Simulation summary

formula; symmetry; case; experiment; functional; remark; mean atomic volume [Å^3/atom]
NiAs-type TiSe; P63/mmc, #194; -; volume = 17.06 Å³/atom (diffraction); DFT (LDA); -; 16
SrCaPd2O6; Amm2; -1.6% uniaxial strain along [010]; -; MACE-MPA-0 (machine-learned potential); -; 12
Ga2B3N3P2; I-4m2, #119; at p = 6 GPa; -; DFT-r2SCAN; doubtful: the cell's symmetry or starting geometry may have kept it from a lower structure; 10
zinc indium antimonide (Zn2InSb2); I4/mmm, #139; under biaxial strain of +1.2% in the (110) plane; -; DFT-HSE06; -; 26
Ba2TlSbO6; R-3; -; -; DFT-PBEsol; -; 15
Na2FeH4; Fmmm; spins parallel; -; DFT-PBEsol; -; 9
thallium copper zirconium selenide (Tl2Cu2ZrSe4); C2/m, #12; under biaxial strain of -0.5% in the (001) plane; -; DFT-PBEsol; -; 22
intermetallic RuCu3Al6; P3m1, #156; -; -; DFT-r2SCAN; -; 15